## Ni2CaLa2 [Cmmm]
DFT-r2SCAN results
resistivity ρ at 300 K: 60.4 μΩ-cm

## CuNiIr [I4mm]
OFR2 results
enthalpy of formation: 0.10 eV/atom

## GaV2C MAX phase, ε = +3.6% along [11-20], all other strain components zero
DFT-PBEsol results
density of states N(E) averaged over approximately EF ± 0.2 eV: 0.578 states/eV per atom
strain-induced change in total energy: 15.70 meV atom⁻¹
stress along the uniaxial loading direction (positive for tension): 11.66 GPa

## AlAu2In [P4/mmm]
HISS+SOC results
volume: 18.0 A^3/atom

## InZr2N [P6_3/mmc], -0.75% (0001) biaxial strain
DFT-PBEsol results
density of states N(E) averaged over approximately EF ± 0.2 eV: 0.390 states/eV per atom
strain-induced change in total energy: 1.407 meV atom⁻¹
mean in-plane stress (negative in compression): -1.954 GPa

## GaPt3 [R-3m]
mBEEF results
volume: 14.3 A^3/atom
measured: GaPt3 (P4/mbm): volume 14.76 Å³/atom (diffraction)

## Sc2H2ClBr3 [P3m1]
PET-MAD-S 1.6+D3(BJ) (machine-learned potential) results
lowest zone-center optical phonon frequency (negative if imaginary): 23.65 cm⁻¹

## Sc3Cu2 [I4/mmm], at 4 GPa
DFT-r2SCAN results
density of states N(E) averaged over approximately EF ± 0.2 eV: 1.063 states/eV per atom

## TaHf3CN3 [P4/mmm]
DFT-PBEsol results
incompressibility: 294 GPa

## ScAsSSe3 [P1]
DFT-PBEsol results
incompressibility: 24 GPa

## Pd4Zr3As4 [I-42m]
DFT-HSE06 results
CBM effective mass: 0.39 m0

## ScCsS2 [P6_3/mmc], -3% uniaxial strain parallel to [1-100]
DFT-r2SCAN results
volume: 25.5 A^3/atom